{"formula": "1T-manganese diselenide", "case": "+1.5% equibiaxial strain in (0001)", "xc": "hybrid DFT (HSE06)", "computed energy gap [eV]": 0.00}
{"formula": "CuAl2-type iron digermanide", "case": "uniaxially strained by -0.8% along [001]", "xc": "PBEsol+DMFT", "computed energy gap [eV]": 0.00, "observed": "unstrained FeGe2 (I4/mcm): band gap 0 eV (metallic, no gap)"}
{"formula": "wolframite-type magnesium molybdate", "case": "pressurized to 4 GPa", "xc": "hybrid DFT (HSE06)", "computed energy gap [eV]": 4.10, "observed": "MgMoO4 (C2/m) at ambient pressure: band gap 4.97 eV (single crystal, optical absorption edge)"}
{"formula": "BeZn₃Se₄", "sg": "Pm", "case": "biaxially strained by +2.4% in the (010) plane, cell otherwise fixed", "xc": "r²SCAN0", "computed energy gap [eV]": 3.60}
{"formula": "Ta₄InGeN₂", "sg": "P6̄m2", "xc": "HISS", "computed energy gap [eV]": 0.00}
{"formula": "ScAlGe", "sg": "P-62m", "xc": "hybrid DFT (HSE06)", "computed energy gap [eV]": 0.00}
{"formula": "monoclinic wolframite scandium orthoniobate", "case": "uniaxially strained by +2% along [001]", "xc": "HISS", "computed energy gap [eV]": 6.02, "observed": "unstrained ScNbO4 (monoclinic wolframite-type, P2/c): band gap 4.8 eV (powder, UV-vis diffuse reflectance)"}
{"formula": "theta-aluminum(III) oxide", "case": "biaxially strained by +2% in the (001) plane, cell otherwise fixed", "xc": "CAM-B3LYP", "computed energy gap [eV]": 9.64, "observed": "unstrained Al2O3 (θ, C2/m): band gap 7.4 eV"}
{"formula": "InGa₃As₄", "sg": "Pmm2", "xc": "hybrid DFT (HSE06)", "computed energy gap [eV]": 0.88, "observed": "In0.25Ga0.75As (alloy, F-43m): band gap 1.18 eV (film, strained on GaAs, optical measurement)"}
{"formula": "W2TiMoTe8", "sg": "P-6m2", "case": "+1.5% uniaxial strain along [11-20]", "xc": "HISS", "remark": "doubtful", "computed energy gap [eV]": 0.21}
{"formula": "KC", "sg": "Immm", "xc": "BEEF-vdW", "computed energy gap [eV]": 3.22}
{"formula": "Ba₂LaRuO₆", "sg": "P1̄", "case": "pressurized to 16 GPa", "xc": "hybrid DFT (HSE06)", "remark": "not the ground state", "computed energy gap [eV]": 2.08}
{"formula": "SrSiAs₂", "sg": "I4̄2d", "xc": "DFT (LDA)", "computed energy gap [eV]": 0.53}
{"formula": "CsKAuP", "sg": "P2₁/m", "case": "pressurized to 1 GPa", "xc": "hybrid DFT (HSE06)", "computed energy gap [eV]": 1.35}
{"formula": "Ba2CdC3N6", "sg": "C2/m", "xc": "evGW@r²SCAN", "computed energy gap [eV]": 4.71}
{"formula": "Al₅P₄Sb", "sg": "R3m", "xc": "HISS", "computed energy gap [eV]": 0.75}